zinc-blende InSb (F-43m)
functional: PET-OMAD-S (machine-learned potential)
volume: 34.6 Å3/atom
experimental value: volume 33.98 Å³/atom (diffraction)